DFT results

formula, symmetry, case, theory, remark, result, observed
Al₄S₃Se₃, P2/m, "[100] axis strained by +1.5%, remaining dimensions unchanged", MACE-MPA-0+D3(BJ) (machine-learned potential), -, "E(ε) − E(0) 1.865 meV/atom; uniaxial stress (+ tensile, − compressive) 1.975 GPa", -
Pt₂Pd₂GeSi₃, Pm, -, PET-OMAD-S (machine-learned potential), -, bulk elastic modulus 164 GPa, -
YSc₂N₃, P3̄m1, "[0001] axis strained by +2%, remaining dimensions unchanged", DFT (r2SCAN), -, "E(ε) − E(0) 6.311 meV/atom; uniaxial stress (+ tensile, − compressive) 8.058 GPa", -
wurtzite ZnS, P63mc, "-1.5% biaxial strain in the (0001) plane, other dimensions held", PET-OMat-S (machine-learned potential), -, E(ε) − E(0) 4.966 meV/atom; average in-plane stress (σxx + σyy)/2 (tensile > 0) -2.617 GPa, -
Ni₂PAs, P6̄m2, +2% (0001) biaxial strain, DFT (LDA), -, theoretical band gap Eg 0.0 eV, -
AlCl₃, C2/m, at 4 GPa, PBE+D3, -, mean electronic dielectric constant ε∞ 3.434; long-wavelength index of refraction (isotropic average) 1.853, AlCl3 (C2/m) at ambient pressure: refractive index = 1.56 (at 589 nm)
Mn₅Co₄Pt, P4/mmm, -, PET-OMat-S (machine-learned potential), -, bulk elastic modulus 198 GPa, -
Ni3Cu3Sn2, Pm, -, DFT (LDA), -, mean atomic volume 13 Å³ per atom, -
Ir2PtCuAl8, C222, -, MACE-MPA-0 (machine-learned potential), -, lowest zone-center optical phonon frequency (negative if imaginary) 55.04 1/cm, -
SrCaRu₂O₆, I4̄2m, -, MACE-MPA-0 (machine-learned potential), -, formation energy from the elements -1.9 eV per atom, -
KSrTiBiO₆, F4̄3m, -, DFT (PBE), -, mean atomic volume 14 Å³ per atom, -
WReSe₄, P6̄m2, -, rev-vdW-DF2, doubtful: it includes the strain energy of another functional's geometry, formation energy from the elements -0.3 eV per atom, -
WSSe, P-3m1, -, optB88-vdW, doubtful: it includes the strain energy of another functional's geometry, relative energy vs. P6̄m2 ordering -3.154 meV/atom, -
Li₂CdSiS₄, I4̄, uniaxial strain ∥ [001]: -1%, PET-OMat-S (machine-learned potential), -, mean atomic volume 21 Å³ per atom, -
Al2Ga2P3As, Pm, +0.8% uniaxial strain along [100], DFT (PBE), -, theoretical band gap Eg 1.2 eV, -
NiSnBr6, R3, -, DFT (LDA), doubtful, reciprocal of the direction-averaged inverse hole effective mass 2.531 m_0, -
Sc3Ta3Bi2, Amm2, at 2 GPa, DFT (PBE), -, DOS near EF (about ±0.2 eV) 0.978 states/eV per atom, -
La₃Mg, Pm3̄m, -, DFT (PBEsol), without LO-TO splitting, maximum zone-center phonon frequency (no LO-TO splitting) 175 1/cm, -
CaZnSSe, P3m1, -, rSCAN, -, reciprocal of the direction-averaged inverse hole effective mass 0.550 m_0, -
NaTaN₂, R3̄m, at the lattice parameters of CuTaN₂, DFT (PBE), -, electron effective mass 0.80 m_0, -
LuGa₂AlO₆, R3, at the lattice parameters of ScGa₂AlO₆, DFT (PBEsol), -, "mean NN distance 1.919 Å; ⟨dNN⟩ (Lu site, 6-fold coordination) 2.172 Å", -
ZrTa, P-3m1, -, EAM (force field), doubtful: it relaxed to a cell whose proportions differ from the given one's by over 8%, lowest zone-center optical phonon frequency (negative if imaginary) 46.05 1/cm, -
Ni₃Zn₃Ge₂, Pmm2, -, DFT (r2SCAN), -, mean atomic volume 13 Å³ per atom, -
In₂NSb, R3m, uniaxial strain ∥ [112̄0]: -1.5%, PET-OMat-S (machine-learned potential), -, "E(ε) − E(0) 0.179 meV/atom; uniaxial stress (+ tensile, − compressive) -0.166 GPa", -
MgPbSe₂, P3m1, -, DFT (LDA), -, reciprocal of the direction-averaged inverse hole effective mass 0.506 m_0, -
Fe₂Si, P6₃/mmc, at the lattice parameters of Fe₂Ge, DFT (PBEsol), -, "mean NN distance 2.389 Å; ⟨dNN⟩ (Si site, 11-fold coordination) 2.537 Å", -
ZrTiInC, P-6m2, -, PET-OMat-S (machine-learned potential), -, mean atomic volume 17 Å³ per atom, -
Mg₃ZnS₃Se, Pmm2, -1% (001) biaxial strain, DFT (PBEsol), -, lowest zone-center optical phonon frequency (negative if imaginary) 57.28 1/cm; mean electronic dielectric constant ε∞ 4.737; long-wavelength index of refraction (isotropic average) 2.176, -
InGaO₃, R3̄, -, PW91, -, mean atomic volume 12 Å³ per atom, InGaO3 (P63/mmc): volume = 11.42 Å³/atom (diffraction)
W₃SnS₇Se, P3m1, -, hybrid DFT (HSE06), -, theoretical smallest valence-to-conduction band gap at the same k-point 1.334 eV, -
Cd₃ZnS₄, P4̄3m, shear strain of +3% between the [001] and [110] directions, HSE06@PBE, -, theoretical smallest valence-to-conduction band gap at the same k-point 2.250 eV, -
AlBiFe2O6, R3, -3% uniaxial strain along [0001], PET-OMat-S (machine-learned potential), -, "E(ε) − E(0) 5.588 meV/atom; uniaxial stress (+ tensile, − compressive) -5.327 GPa", -